Calculated properties

monoclinic Cu₂B₂Se₃S in C2 was studied in r²SCAN, where its heat of formation equals -0.2 eV atom⁻¹.
cubic AgTeF₆ in Fm3̄m was studied in r²SCAN, where its heat of formation equals -1.9 eV atom⁻¹.
Within r2SCAN+U+rVV10, monoclinic FeNF₂ in C2/m is found to have a heat of formation of -1.8 eV atom⁻¹.
orthorhombic LaGd₃O₄Cl₄ in Amm2 was studied in r²SCAN, where its heat of formation equals -3.4 eV atom⁻¹.
Within r2SCAN+rVV10, BaAg2SnSeS3 in P1 is found to have a heat of formation of -0.9 eV atom⁻¹.
Within r2SCAN+rVV10, TeSe3O in P1 is found to have a heat of formation of -0.2 eV atom⁻¹.
Within r²SCAN, monoclinic SrSi₇N₁₀ in Pc is found to have a heat of formation of -1.3 eV atom⁻¹.
triclinic C₁₂H₈O₁₄Sr₂ in P1̄ was studied in r2SCAN+rVV10, where its heat of formation equals -1.2 eV atom⁻¹.
rhombohedral CdInAsS in R3m was studied in r2SCAN+rVV10, where its heat of formation equals -0.6 eV atom⁻¹.
monoclinic BaAg₂SnSe₂S₂ in C2 was studied in r2SCAN+rVV10, where its heat of formation equals -0.9 eV atom⁻¹.
HfTiO4 in P21212 was studied in r²SCAN, where its heat of formation equals -3.5 eV atom⁻¹. In experiments on HfTiO4 (orthorhombic alpha-PbO2 type, disordered, Pbcn), the formation enthalpy is -2034 kJ/mol (powder, 298 K, oxide-melt solution calorimetry with tabulated oxide enthalpies).
Within r²SCAN, trigonal Ca₂Pm₃Tl₄ in P3̄m1 is found to have a heat of formation of -0.5 eV atom⁻¹.
Within r2SCAN+rVV10, I-copper tungsten selenide is found to have a heat of formation of -0.4 eV atom⁻¹.
orthorhombic TeF₄ (tellurium tetrafluoride) in P2₁2₁2₁ was studied in r2SCAN+rVV10, where its heat of formation equals -2.3 eV atom⁻¹. Experiment gives it a formation enthalpy of -1032.2 kJ/mol (298 K).
Within r²SCAN, tetragonal Na₄Mg₃H₁₀ in I4/mmm is found to have a heat of formation of -0.3 eV atom⁻¹.
monoclinic SrVSiO₅ in C2/c was studied in r2SCAN+U, where its heat of formation equals -3.0 eV atom⁻¹.
LaAlO3 in Imma was studied in r²SCAN, where its heat of formation equals -3.6 eV atom⁻¹. As measured, La2Al2O6 (R-3c) has a formation enthalpy of -3588 kJ/mol (298 K).
Within r2SCAN+rVV10, Na2Sn(OH)6 in R-3 is found to have a heat of formation of -1.5 eV atom⁻¹.
Within r²SCAN, Ba3Sc2O5Se in P4/mmm is found to have a heat of formation of -3.3 eV atom⁻¹.
Within r2SCAN+U, rhombohedral SrBiMnFeO₆ in R3 is found to have a heat of formation of -2.0 eV atom⁻¹.
Ba2CdReO6 in Fm-3m was studied in r²SCAN, where its heat of formation equals -2.3 eV atom⁻¹.
Within r²SCAN, monoclinic Pb₃TiO₅ in P2₁ is found to have a heat of formation of -1.9 eV atom⁻¹.
Ba2SrSn2O7 in I4/mmm was studied in r²SCAN, where its heat of formation equals -2.5 eV atom⁻¹.
Ag3ReCl8 in C222 was studied in r2SCAN+rVV10, where its heat of formation equals -0.8 eV atom⁻¹.
Within r²SCAN, monoclinic barium carbonate is found to have a heat of formation of -2.4 eV atom⁻¹. As measured, BaCO3 (witherite, Pnma) has a formation enthalpy of -1213 kJ/mol.
Within r²SCAN, monoclinic Cu₂MgSiSe₃S in Cm is found to have a heat of formation of -0.7 eV atom⁻¹.
Within r²SCAN, tetragonal Sr₂Cu₂TeSeF₂ in P4mm is found to have a heat of formation of -2.2 eV atom⁻¹.
Within r2SCAN+rVV10, gamma-GeSe in P63mc is found to have a heat of formation of -0.2 eV atom⁻¹. Experimentally, GeSe (Pnma) has a formation enthalpy of -50.3 kJ/mol (298.15 K, fluorine combustion calorimetry).
rhombohedral PrAlH₆ in R3̄m was studied in r²SCAN, where its heat of formation equals -0.4 eV atom⁻¹.
Within r2SCAN+U, orthorhombic Fe₂Mo₃O₈ in Cmc2₁ is found to have a heat of formation of -1.8 eV atom⁻¹.
rhombohedral KZrS₂ in R3̄m was studied in r²SCAN, where its heat of formation equals -1.8 eV atom⁻¹.
cubic Ba₂MgIrO₆ in Fm3̄m was studied in r²SCAN, where its heat of formation equals -2.3 eV atom⁻¹.